| formula | space group | case | experiment | theory | mean atomic volume [Å³/atom] |
|---|---|---|---|---|---|
| Ga | Cmcm | without spin polarization | Ga (Cmce): volume = 19.47 Å³/atom (diffraction) | r²SCAN | 20 |
| GaSb2Sc | Pmm2 | - | - | r2SCAN+rVV10 | 27 |
| O5WZn2 | P2_12_12 | - | - | r²SCAN | 12 |
| O7Sb2Ti | P2_1/c | without spin polarization | - | r2SCAN+rVV10 | 11 |
| Ba5Zr2P3 | I4/mmm | - | - | r²SCAN | 39 |
| NiPd9Sn2 | P-3m1 | - | - | r²SCAN | 15 |
| Cr6Ge6HfTi5 | P-62m | - | - | r²SCAN | 15 |
| BiHfNb3S | P4mm | - | - | r²SCAN | 20 |
| Sr4SnO5 | P-1 | - | - | r²SCAN | 18 |
| P2Ru2S | C2/m | - | - | r2SCAN+rVV10 | 15 |
| Ba2In2SnN4 | P4/mmm | - | - | r²SCAN | 24 |
| Mg3Ta2N4 | P2/m | - | - | r²SCAN | 12 |
| CaGe2Mg | I4/mmm | - | - | r²SCAN | 21 |
| PtTiO4 | P-31m | no spin | - | r2SCAN+U | 10 |
| N5NbTi2VZr | R3m | - | - | r²SCAN | 10 |
| NiTe5Zn3 | P2_1 | - | - | r2SCAN+rVV10 | 26 |
| GeC | Immm | - | - | r2SCAN+rVV10 | 16 |
| SrGa2BiAs | C2/m | - | - | r2SCAN+rVV10 | 27 |
| Cd3NiCr8S16 | Cmc21 | - | - | r²SCAN | 19 |
| Ba2Ge2NiP5 | C2/m | - | - | r²SCAN | 24 |
| WFeBi2 | C2/m | - | - | r2SCAN+rVV10 | 23 |
| Ga2O5Sn2 | Pbcn | - | - | r2SCAN+rVV10 | 14 |
| Sr2La3Ti2V2N10 | I4/mmm | - | - | r²SCAN | 14 |
| F6FeO6Ta3 | R3m | - | - | r2SCAN+U+rVV10 | 18 |
| LaN5W4 | P4/mmm | - | - | r²SCAN | 12 |
| Li4Nb2Ni3O16Pd3 | P1 | - | - | r2SCAN+U | 11 |
| ScAs3Se6 | P-1 | - | - | r2SCAN+rVV10 | 24 |
| MoO7Y2 | P2_1 | - | - | r2SCAN+rVV10 | 12 |
| CsH3Sr | Pm-3m | - | - | SCAN | 23 |
| O12RbW4 | Im-3m | - | - | r²SCAN | 13 |
| Cu2O5Ru2 | P-1 | - | - | r²SCAN | 11 |
| Ag3Sb2Sc | P4mm | - | - | r2SCAN+rVV10 | 22 |